DFT results

Fe2Sn [P-3m1]; PET-OMat-S (machine-learned potential); bulk modulus B_0: 105 GPa
Cu4As6N12O [I-43m]; MACE-MPA-0 (machine-learned potential); bulk modulus B_0: 97 GPa
CO [Fm-3m]; r2SCAN+rVV10; bulk modulus B_0: 191 GPa; vs observed: CO (P63/mmc): bulk modulus 1.338 GPa (single crystal, 67.6 K, adiabatic)
SrIn2SnO6 [R-3]; SevenNet-l3i5 (machine-learned potential); bulk modulus B_0: 81 GPa
CaLa2MnO6 [R-3]; PBEsol; bulk modulus B_0: 135 GPa
TlSbSe2 [R-3m]; PET-OMat-S (machine-learned potential); bulk modulus B_0: 36 GPa
Ag2Si3 [P63/mmc]; PBEsol; bulk modulus B_0: 86 GPa
CuPdTi2 [Pm]; EAM (force field); bulk modulus B_0: 121 GPa